Q: What does r²SCAN give for skutterudite IrAs3?
A: The ΔHf is -0.49 eV/atom.

Q: What does DD-r²SCANH with spin-orbit coupling give for triclinic TlInF6 (thallium indium fluoride) (space group P1)?
A: The calculated band gap Eg is 6.38 eV.

Task: estimate the the Boltzmann equation for a metal (on r²SCAN's electron-phonon coupling, with PBEsol's spin-orbit correction) result for rhombohedral Mg-Ir-Al compound MgIr8Al7 (space group R-3m).
Answer: electron λ_mfp (300 K, r2SCAN, any SOC correction applied) 139.6 nm, r2SCAN electron-phonon resistivity at 300 K, SOC-corrected where applicable 2.25 μΩ-cm, r2SCAN resistivity of a square wire of width 8 nm at 300 K, including any spin-orbit correction 34.1 μΩ-cm, Drude relaxation time at 300 K 124.7 fs, resistivity anisotropy ρ_max/ρ_min (r2SCAN, with any spin-orbit correction) 1.21 and ρph(300 K) along the best-conducting direction (r2SCAN, SOC-corrected where applicable) 2.12 μΩ-cm

Q: What does r²SCAN give for the (1 1 0) surface plane of chalcopyrite CuBS2?
A: The surface energy is 0.36 J m-2.

Q: What does r²SCAN+D4 give for rhombohedral Y2Bi2Te3 (yttrium bismuth telluride) (space group R-3m)?
A: The bulk elastic modulus is 22 GPa.

Task: estimate the r²SCAN+rVV10 result for the (2 1 1) surface plane of monoclinic SrCu2Sn2Te4 (strontium copper tin telluride) (space group Cm).
Answer: surface energy 0.43 J m-2

Task: estimate the r²SCAN, from the optical spectrum result for Ta4CN3 (space group Pm-3m).
Answer: Drude plasma frequency 9.65 eV

Q: What does r²SCAN give for tetragonal NiGe (nickel germanide) (space group P4/nmm)?
A: The net spin moment is 0.00 μB/atom.

Task: estimate the r²SCAN+rVV10 result for orthorhombic HfIrAs (hafnium iridium arsenide) (space group Pnma).
Answer: net spin moment 0.00 μB/atom

Task: estimate the r²SCAN result for the (10-11) surface plane of nine-layer rhombohedral BaRuO3.
Answer: WF 2.75 eV

Task: estimate the r²SCAN's bands fitted to HSE06's (with spin-orbit coupling) result for LiCuO (space group I4/mmm) (temperature: 600, bands: hse06, doping: 21).
Answer: bandgap of the input band structure (HSE06 with spin-orbit coupling, negative if the bands overlap) 2.29 eV

Q: What does anisotropic Eliashberg theory in r²SCAN give for hexagonal Zr7TaN8 (zirconium tantalum nitride) (space group P-6m2)?
A: The r2SCAN superconducting critical temperature from the anisotropic Eliashberg equations is 3.6 K.

Task: estimate the r²SCAN result for the (100) surface of Fe3Rh (space group I4/mmm).
Answer: surface energy 2.52 J m-2

Task: estimate the r²SCAN+rVV10 result for monoclinic LaSeS (space group P2_1/c).
Answer: ΔHf -2.13 eV/atom

Q: What does r²SCAN give for hexagonal Ag-Zn-Al compound AgZnAl4 (space group P6_3/mmc)?
A: The volumetric mass density is 4.88 g/cm³, the energy relative to the most stable decomposition products is 25 meV per atom, the cohesion energy is 3.11 eV/atom and the DOS(EF) is 0.33 per eV per atom.

Task: estimate the r²SCAN+U result for monoclinic Cs2CuVO4 (cesium copper vanadium oxide) (space group C2/m).
Answer: atomic volume 22.5 Å3/atom

Task: estimate the HSE result for tetragonal Sr2AgInP2H2 (space group P-4m2) (remark: with a line 90% as strong at 765 cm⁻¹).
Answer: frequency ω of the mode with the highest IR intensity at the HSE06 level 853 cm⁻¹

Q: What does r²SCAN give for tetragonal Cs4PbSnGe2 (cesium lead tin germanide) (space group I-4)?
A: The volumetric mass density is 4.75 g/cm³, the energy relative to the most stable decomposition products is 20 meV per atom and the cohesion energy is 2.41 eV/atom.

Q: What does r²SCAN give for monoclinic Sc5Se6 (scandium selenide) (space group C2/m)?
A: The G is 49 GPa and the elastic modulus is 119 GPa.

Task: estimate the r²SCAN+DMFT at 600 K with a fixed double counting result for cubic Ta-Mn-Co compound TaMnCo6 (space group Fm-3m) (double counting: fixed, bands: r2scan, kelvin: 600).
Answer: relative change in resistivity for a tenfold reduction in the assumed scattering rate 44 %, paramagnetic PF (DMFT, 600 K) 4.0 μW/(cm K²) and κel (DMFT, PM phase, T = 600 K) 26.6 W m-1 K-1

Task: estimate the r²SCAN+rVV10 result for γ-InSe (space group R3m).
Answer: bulk elastic modulus 28 GPa
Experiment gives it a bulk modulus of 35 GPa (3-layer polytype, ultrasonic measurement).

Q: What does r²SCAN give for hexagonal Hf-Ir-Al compound Hf2IrAl3 (space group P6_3/mmc)?
A: The bulk elastic modulus is 162 GPa.

Q: What does a learned potential, harmonic, on a structure that the potential relaxed and DFT didn't give for Ni2PdSb (space group I4/mmm)?
A: The minimum optical mode frequency at Γ from a machine-learning force field (MLFF, imaginary modes negative) is 85 cm⁻¹, the ML-potential frequency of the top Gamma-point phonon excluding the LO shift is 243 cm⁻¹, the lowest cell-doubling zone-boundary phonon frequency (MLIP, imaginary modes shown as negative) is -24 cm⁻¹, the imaginary soft-mode frequency from an ML potential (most negative value, 0 if none) is -24 cm⁻¹ and the upper limit of the phonon spectrum predicted by an ML potential is 250 cm⁻¹.

Task: estimate the r²SCAN+rVV10 result for tetragonal Al2SbAs (space group P-4m2).
Answer: G 38 GPa and elastic modulus 95 GPa

Q: What does GW (G0W0 from r²SCAN) give for CdSiP2 (space group Pna21) (start: r²SCAN)?
A: The calculated band gap Eg is 2.49 eV.
As measured, CdSiP2 (chalcopyrite, I-42d) has a band gap of 2.2 eV (298 K).

Q: What does Boltzmann equation in r²SCAN+U give for tetragonal MgCoMnF6 (magnesium cobalt manganese fluoride) (space group P4_2nm) (temperature: 300) (remark: without scattering by spins)?
A: The average lattice thermal conductivity at 300 K (r2SCAN+U) is 7.10 W m-1 K-1, the lattice thermal conductivity along the least conductive direction at 300 K (BTE, r2SCAN+U) is 6.63 W m-1 K-1 and the ratio of κph along the most conductive direction to that along the least conductive (300 K, Boltzmann equation, r²SCAN+U) is 1.20.

Q: What does r²SCAN give for rhombohedral MgZnSiO4 (space group R3)?
A: The volumetric mass density is 3.47 g/cm³, the energy relative to the most stable decomposition products is 18 meV per atom and the cohesion energy is 5.40 eV/atom.

Task: estimate the HSE result for hexagonal Na2CaNb4O8 (sodium calcium niobium oxide) (space group P-62m).
Answer: calculated lowest direct bandgap 2.30 eV, volumetric mass density 5.59 g/cm³ and energy relative to the most stable decomposition products 37 meV per atom

Q: What does Boltzmann equation in PET-MAD, on a structure that the potential relaxed and DFT didn't give for orthorhombic CdS2 (cadmium sulfide) (space group Pnnm) (temperature: 300)?
A: The relative weight of the Wigner coherence term in κ_lat at 300 K (BTE with an ML interatomic potential) is 4.19 %, the fraction of the scattering of heat-carrying phonons arising from four-phonon (4ph) processes at 300 K in a Boltzmann transport calculation with a machine learning interatomic potential (MLIP) is 10.1 %, the κ-weighted median phonon MFP (MLIP, BTE, 300 K) is 32.3 nm, the MLIP lattice thermal conductivity in the a direction at 300 K from the phonon BTE is 3.10 W m-1 K-1, the b-axis lattice thermal conductivity at 300 K (machine-learned interatomic potential, phonon BTE) is 2.73 W m-1 K-1 and the lattice thermal conductivity along the c axis at 300 K (BTE, MLIP) is 3.61 W m-1 K-1.

Task: estimate the HSE result for R-Nb2O5 (space group C2/m) (temperature: 300).
Answer: lattice thermal conductivity (LTC) along the highest-LTC direction, HSE06-BTE, 300 K 11.96 W m-1 K-1, average isotopically pure lattice thermal conductivity at 300 K (BTE, HSE06) 10.23 W m-1 K-1, four-phonon scattering fraction for heat-carrying phonons at 300 K (BTE, HSE06) 8.0 %, mean free path above which phonons carry half of the heat at 300 K (Boltzmann transport, HSE06) 28.0 nm, lattice contribution to the a-axis thermal conductivity at 300 K (HSE06 + BTE) 8.07 W m-1 K-1 and phononic thermal conductivity κph parallel to the crystallographic b axis at 300 K from the BTE at the HSE06 level 11.96 W m-1 K-1
Experiment gives Nb2O5 (amorphous) a thermal conductivity of 1.1 W/(m K) (film, 298 K, after heating to 500 C, picosecond thermoreflectance).

Task: estimate the vdW-DF3-opt2 result for hexagonal GaSiSbTe (space group P-6m2).
Answer: atomic volume 29.5 Å3/atom

Q: What does HSE give for ZnGeN2 (space group I-42d)?
A: The ΔHf is -0.25 eV/atom.